Calculated properties

formula; symmetry; case; method; remark; maximum zone-center phonon frequency (no LO-TO splitting) [1/cm]; lab value
Au2ZnSiTe4; I-4; -; PET-OMat-S (machine-learned potential); without LO-TO splitting; 309; -
SrCuNiZn2; Cmcm; -; hybrid DFT (HSE06); without LO-TO splitting; 199; -
Ti2W; I4/mmm; (001) in-plane biaxial strain of -1.5%; EAM (force field); "doubtful: it relaxed to a cell whose proportions differ from the given one's by over 8%; without LO-TO splitting"; 273; -
Ga2PAs; R-3m; -; DFT (r2SCAN); without LO-TO splitting; 379; -
caesium tellurate; I4/mmm; -; DFT-PBEsol; without LO-TO splitting; 722; -
CoZnSi; P21/m; -; SevenNet-0 (machine-learned potential); without LO-TO splitting; 426; -
TaNb2S6H3; Cm; fixed TaNb2Se6H3 cell; SevenNet-0+D3(BJ) (machine-learned potential); without LO-TO splitting; 1297; -
vanadium(IV) sulfide; R-3m; fixed NbS2 cell; rVV10; without LO-TO splitting; 329; unstrained VS2 (P-3m1): highest zone-centre phonon = 390 cm⁻¹ (powder, 5 K, far-infrared absorption in a CsI pellet)